Computed values

Formula & Space group & System & experimental value & Theory & Remark & Result \\
\hline
AlCCo2Ru & No. 123 & - & - & LDA & doubtful & formation energy -0.25 eV/atom \\
HoSe2Tl & No. 166 & - & - & HSE06 & - & net spin moment 1.00 μ_B/atom \\
AuV2 & No. 139 & - & - & PET-OMat-S (machine-learned potential) & - & V/N 14.9 Å³/atom \\
indium bismuthide (InBi) & No. 129 & (110) plane strained biaxially by +2.4% & - & AM05 & doubtful: the k-mesh, or the interpolation on it, may be too coarse & DOS within ~0.2 eV of EF 0.262 states/eV per atom; mean carrier speed at the Fermi energy 5.505 10⁵ m/s \\
Fe5Co2Ni & P4/mmm & - & - & PBEsol+DMFT & - & maximum long-time d-shell magnetic moment in the paramagnetic phase 2.194 Bohr magnetons; max. instantaneous d moment 2.550 Bohr magnetons \\
PdZr3 & No. 223 & - & - & HISS & - & bulk modulus K 124 GPa \\
C4H5NO4Se & No. 2 & uniaxially strained by +0.8% along [010] & - & r²SCAN+D3(BJ) & - & V/N 10.3 Å³/atom \\
Bi2ClInSe4 & No. 12 & - & - & GGA-PBEsol & without LO-TO splitting & ω_max(Γ) 184 cm^-1 \\
PbS2Zn & No. 166 & at 1.5 GPa & - & r²SCAN & - & cell length a 3.833 Å; lattice parameter c 19.43 Å; calculated density 6.786 g/cm³; mean NN distance 2.666 Å; average of the 6 shortest interatomic distances from the S site 2.752 Å \\
CrAu2 & I4/mmm & - & - & MACE-MPA-0 (machine-learned potential) & - & V/N 17.3 Å³/atom \\
Sb2InSn & P4/mmm & -1% biaxial strain in the (001) plane & - & HISS & doubtful: the k-mesh, or the interpolation on it, may be too coarse & DOS within ~0.2 eV of EF 0.433 states/eV per atom; mean carrier speed at the Fermi energy 9.419 10⁵ m/s \\
HfMo2Si4Ti & No. 25 & at 3 GPa & - & r²SCAN+rVV10 & - & calculated energy gap 0.00 eV \\
CrPt2Sn & Fm-3m & - & - & PBEsol+SOC & not the ground state & DOS within ~0.2 eV of EF 0.643 states/eV per atom; largest local magnetic moment (spin contribution) 3.212 Bohr magnetons; maximum absolute site-resolved orbital moment m_orb 0.037 Bohr magnetons \\
SSeV3 & No. 63 & - & - & BEEF-vdW & - & formation energy -0.62 eV/atom \\
Al8MoNiTa2 & No. 156 & - & - & r²SCAN & - & calculated energy gap 0.00 eV \\
C2Cr2Hf3N3 & No. 107 & - & - & M06-SX & - & largest local magnetic moment (spin contribution) 3.296 Bohr magnetons \\
GeS3Sn & - & freestanding sheet, biaxially strained in plane by +1% & - & LDA & - & ionization potential (IP) 5.79 eV \\
Ge2SSe & No. 31 & (010) plane strained biaxially by -0.8% & unstrained Ge2SSe (alloy, Pnma): band gap 1.28 eV (optical absorption) & rev-vdW-DF2 & - & calculated energy gap 0.60 eV \\
ZnTe & P6422 & - & ZnTe (F-43m): volume 28.22 Å³/atom (diffraction) & HSE06 & - & V/N 26.1 Å³/atom \\
brookite titania & No. 61 & - & TiO2 (anatase, I41/amd): electron mass 1 m_e (approximate) & GGA-PBEsol & - & electron effective mass 1.42 m_0 \\
Ba2ClN & No. 166 & - & - & GGA-PBEsol & without LO-TO splitting & ω_max(Γ) 360 cm^-1 \\
AlInPSb & No. 156 & - & - & revTPSS & - & formation energy -0.09 eV/atom \\
ZnSiO3 & R3c & - & - & rigid-ion Morse (force field) & - & elastic tensor component C44 50.51 GPa; Poisson's ratio from the Hill-averaged bulk and shear moduli 0.326; longitudinal sound speed in the polycrystalline material 7.386 km s⁻¹; speed of sound (shear waves, polycrystal) 3.756 km s⁻¹; ΘD (elastic) 605.8 K \\
Li2MgSe4Si & No. 121 & - & - & GGA-PBEsol & - & V/N 23.3 Å³/atom \\
CoNb2NiSi2 & No. 166 & - & - & GGA-PBEsol & - & frequency of the lowest Γ-point optical mode (negative values denote imaginary frequencies) 100.2 cm^-1 \\
Au3Mg & I4/mmm & - & - & GGA-PBEsol & - & DOS within ~0.2 eV of EF 0.298 states/eV per atom; mean carrier speed at the Fermi energy 11.35 10⁵ m/s \\
AgCNSe & Pnnm & - & - & MACE-MPA-0 (machine-learned potential) & - & bulk modulus K 23 GPa \\
AuPd3Sc4 & No. 6 & - & - & GGA-PBEsol & - & calculated energy gap 0.00 eV \\
AgCdY2 & No. 123 & (001) plane strained biaxially by +2.4% & - & BLYP & doubtful & strain energy 6.701 meV/atom \\
C7Pb8Si & No. 156 & at 2 GPa & - & r²SCAN+rVV10 & - & V/N 18.8 Å³/atom \\
AlNi4W & No. 216 & - & - & MACE-MPA-0 (machine-learned potential) & - & frequency of the lowest Γ-point optical mode (negative values denote imaginary frequencies) -78.35 cm^-1 \\
AlGaMg4Pd2 & No. 187 & - & - & GGA-PBEsol & doubtful: the k-mesh, or the interpolation on it, may be too coarse & DOS within ~0.4 eV of EF 0.291 states/eV per atom \\